{"formula": "orthorhombic Ti2ZnSi", "sg": "Pmmm, no. 47", "xc": "PBE", "near-Fermi-level density of states (DOS, window half-width ≈ 0.4 eV) [states/eV per atom]": 0.754}
{"formula": "tetragonal dicobalt boride (Co2B)", "sg": "I4/mcm, no. 140", "case": "(101) facet, film 4.8 angstroms in thickness", "xc": "PBE", "average nearest-neighbour interatomic distance [Å]": 2.058, "slab thickness between the outermost nuclei [Å]": 3.545, "min. internuclear distance [Å]": 2.039}
{"formula": "9R-ZnS", "sg": "R3m", "case": "(11-20) surface, 7.5 Å film", "experiment": "ZnS (phase not stated): ionisation energy 7.5 eV", "xc": "LDA", "ionization potential (IP) [eV]": 6.3}
{"formula": "tetragonal AlScGaN3(110) surface", "sg": "I4mm, no. 107", "case": "film 4.3 angstroms in thickness", "xc": "vdW-DF", "ionization potential (IP) [eV]": 4.1}
{"formula": "trigonal Co2AlSi2(10-10) surface", "sg": "P-3m1, no. 164", "case": "film 10.2 angstroms in thickness", "xc": "PBEsol", "remark": "doubtful: it includes the strain energy of another functional's geometry", "γ_surf [J/m2]": 2.5}
{"formula": "tetragonal Cd5S3Se2", "sg": "I-4m2, no. 119", "case": "silver atom occupying a cadmium lattice site (AgCd) (next to 2 S and 2 Se), Ag doping level: 20%", "xc": "r2SCAN", "cell length a [Å]": 4.197, "⟨d_NN⟩ (dopant site, 4-fold coordination) [Å]": 2.533, "relative change in volume per atom [%]": -2.175}
{"formula": "tetragonal Mn2ZnAl(110) surface", "sg": "P4/mmm, no. 123", "case": "film 7.7 angstroms in thickness", "xc": "PBE", "average nearest-neighbour interatomic distance [Å]": 2.608, "slab thickness between the outermost nuclei [Å]": 6.022, "min. internuclear distance [Å]": 2.588}
{"formula": "Pd2GeSi", "sg": "Pmn21", "xc": "PBEsol", "near-Fermi-level density of states (DOS, window half-width ≈ 0.2 eV) [states/eV per atom]": 0.260}
{"formula": "Ga2AlN3", "sg": "Imm2", "case": "Sn substituting for Ga, 25% Sn", "experiment": "Ga2AlN3 (alloy, P63mc): band gap 4.09 eV (film, photoluminescence peak)", "xc": "r2SCAN", "calculated largest spacing between adjacent energy levels near the Fermi level [eV]": 1.897, "calculated electronic gap between occupied and empty levels [eV]": 0.000}
{"formula": "AlB2-type lutetium disilicide(11-20) surface", "case": "film 6.1 angstroms in thickness", "xc": "PBE", "electron work function [eV]": 4.1}
{"formula": "monoclinic Ti5CN4", "sg": "C2/m, no. 12", "xc": "r2SCAN", "near-Fermi-level density of states (DOS, window half-width ≈ 0.4 eV) [states/eV per atom]": 0.362}
{"formula": "monoclinic Al2PAs(010) surface", "sg": "Cm, no. 8", "case": "film 17.9 angstroms in thickness", "xc": "PET-OMAD-S (machine-learned potential)", "γ_surf [J/m2]": 0.9}